DFT results

DFT-HSE06 run on KAgNO3F (space group P2_12_12_1, orthorhombic) finished: calculated band gap = 4.16 eV
DFT-HSE06 run on K2SnO3 (potassium stannate) (space group Pnma, orthorhombic) finished: calculated band gap = 3.96 eV
r²SCAN+rVV10 run on α-germanium selenide finished: calculated band gap = 0.53 eV [measured: band gap 1.2 eV (optical)]
DFT-HSE06 run on VNb9O25 (space group P4/n, tetragonal) finished: calculated band gap = 3.51 eV
DFT-r2SCAN run on FeSiAsTe (space group P1) finished: calculated band gap = 0.00 eV
DFT-HSE06 run on BeCN2 (space group P6_3cm, hexagonal) finished: calculated band gap = 3.44 eV
DFT-HSE06 run on HfMn2Te4 (space group P2/m, monoclinic) finished: calculated band gap = 0.59 eV
DFT-HSE06 run on BN (space group Pmc21) finished: calculated band gap = 3.72 eV [measured: BN (hexagonal (hBN), P63/mmc): optical gap 5.9 eV (electron energy loss spectroscopy)]
r²SCAN+U run on Fe11O16 (space group C2221) finished: calculated band gap = 1.01 eV
DFT-HSE06 run on Rb7NaGe6Si2 (space group Pa-3) finished: calculated band gap = 2.00 eV
GW (G₀W₀@r²SCAN) run on ZnGe2(NH3)2(CH3)2SeS3 (space group P1) finished: calculated band gap = 4.92 eV
DFT-r2SCAN run on CuMnNaAsTe (space group P3m1, trigonal) finished: calculated band gap = 0.00 eV
DFT-r2SCAN run on Nd2Tb4O8(O2) (space group P-1) (remark: 4f levels left out) finished: calculated band gap = 4.51 eV
DFT-r2SCAN run on ordered AgThNTe0.5Se0.5 (space group R3m, rhombohedral) finished: calculated band gap = 0.53 eV
DFT-HSE06 run on Sc2NiO5 (space group C2/m, monoclinic) finished: calculated band gap = 2.84 eV
DFT-r2SCAN run on Rh6SbTe15 (space group R3, rhombohedral) finished: calculated band gap = 0.00 eV
DFT-HSE06 run on V6Si4O13F2 (space group P-1, triclinic) finished: calculated band gap = 3.55 eV
GW (G₀W₀@HSE06) run on Si3O6I (space group R-3m, rhombohedral) finished: calculated band gap = 5.32 eV
r²SCAN+rVV10 run on Sn2GeAs4 (space group C2/m) finished: calculated band gap = 0.34 eV
DFT-HSE06 run on AlS3C3N3 (space group P-31m, trigonal) finished: calculated band gap = 1.96 eV
r²SCAN+rVV10 run on La2SnO4 (space group C2/c) finished: calculated band gap = 2.59 eV
r²SCAN+rVV10 run on Ga2Se2S (space group Cc, monoclinic) finished: calculated band gap = 2.15 eV
DFT-r2SCAN run on Li3NbO4 (lithium orthoniobate) (space group C2/m, monoclinic) finished: calculated band gap = 4.68 eV
DFT-r2SCAN run on Ta2Mn4Ba8Sb2O23 (space group I-4m2, tetragonal) finished: calculated band gap = 0.00 eV
r²SCAN+U+rVV10 run on WSeF2 (space group P42_12, tetragonal), spin-paired calculation finished: calculated band gap = 0.53 eV
DFT-HSE06 run on ScV2O6 (space group Cm) finished: calculated band gap = 2.10 eV
DFT-HSE06 run on (ClF6)(BF4) (space group P4/n) finished: calculated band gap = 2.37 eV
DFT-r2SCAN run on AlAgCrWVTa (space group P4/nmm, tetragonal) finished: calculated band gap = 0.00 eV
DFT-PBEsol run on FeGe2 (iron digermanide) (space group P4/mmm, tetragonal) finished: calculated band gap = 0.00 eV [measured: FeGe2 (I4/mcm): band gap 0 eV (metallic, no gap)]
DFT-r2SCAN run on Ga4Co2Fe (space group R-3m, rhombohedral) finished: calculated band gap = 0.00 eV
DFT-r2SCAN run on AlLaSr (space group P6_3/mmc, hexagonal) finished: calculated band gap = 0.00 eV
DFT-r2SCAN run on Sn2FeZr (space group P-4m2, tetragonal) finished: calculated band gap = 0.00 eV